Computed values

Q: What does GW (G0W0 from r2SCAN) give for Rb₄Li₂BiSb [#38] (uniaxial [001] strain of -3%)?
A: The calculated bandgap energy is 1.41 eV.

Task: estimate the WC result for BaPbSn₂F₈ [#44] (remark: doubtful: it includes the strain energy of another functional's geometry).
Answer: heat of formation -2.63 eV atom⁻¹

Task: estimate the r2SCAN+SOC result for Rb₂NaCdF₆ [#225].
Answer: heat of formation -2.55 eV atom⁻¹

Q: What does r2SCAN give for magnesium nitride (Mg₃N₂) [#167]?
A: The minimum optical phonon frequency ω_min at the Γ point (imaginary modes negative) is 231.1 cm^-1, the directionally averaged lattice thermal conductivity κL at 300 K is 17.02 W/(m·K), the lattice thermal conductivity perpendicular to the c axis at 300 K is 16.57 W/(m·K), the lattice thermal conductivity parallel to c (300 K) is 17.93 W/(m·K) and the average lattice thermal conductivity of the isotopically pure crystal at 300 K is 17.84 W/(m·K).

Q: What does SevenNet-0+D3(BJ) (machine-learned potential) give for Pb3Zr2HfO9 [P3m1]?
A: The volume per atom is 14.8 Å³/atom.

Task: estimate the optPBE-vdW result for MgZn5S4Se2 [P3m1] (+1% biaxial strain in the (0001) plane).
Answer: strain energy 1.490 meV atom⁻¹ and mean in-plane stress σ∥ (positive = tensile) 1.190 GPa

Q: What does r2SCAN give for NiAg3In2 [Pm] (on the lattice of AuAg3In2)?
A: The average distance from each atom to its closest neighbor is 2.763 Å and the Ni-site bond length averaged over the 12 nearest neighbours is 2.930 Å.

Task: estimate the TPSS result for Heusler MgNi₂In [#225].
Answer: volume per atom 14.4 Å³/atom

Q: What does r2SCAN give for Pb2MnO3 [Immm] (remark: not the ground state)?
A: The magnetic moment per atom is 0.60 Bohr magnetons per atom.

Task: estimate the HLE17 result for Cu₂MgGeSe₄ [#82].
Answer: calculated direct band gap 0.747 eV

Task: estimate the MACE-MPA-0 (machine-learned potential) result for BaPdGe₃ [#107] (remark: without LO-TO splitting).
Answer: ω_max(Γ) 183 cm^-1

Q: What does GAM give for zinc-blende BeS [F-43m] (+2% biaxial strain in the (111) plane)?
A: The volume per atom is 15.3 Å³/atom.

Task: estimate the PBEsol result for Ag₆Zn [#12].
Answer: heat of formation -0.02 eV atom⁻¹

Task: estimate the HISS result for ScAl₄Sb₂P₃ [#1].
Answer: calculated bandgap energy 2.08 eV

Task: estimate the PBEsol result for LuWO₄ [#13] ((010)-plane biaxial strain: +1.6%).
Answer: volume per atom 11.8 Å³/atom

Task: estimate the PET-OMat-S (machine-learned potential) result for B35 iron germanide (uniaxial [11̄00] strain of -1.2%) (remark: without LO-TO splitting).
Answer: ω_max(Γ) 317 cm^-1
As measured, unstrained FeGe (cubic B20, P213) has a highest zone-centre phonon of 290 cm⁻¹ (single crystal, far-infrared reflectivity).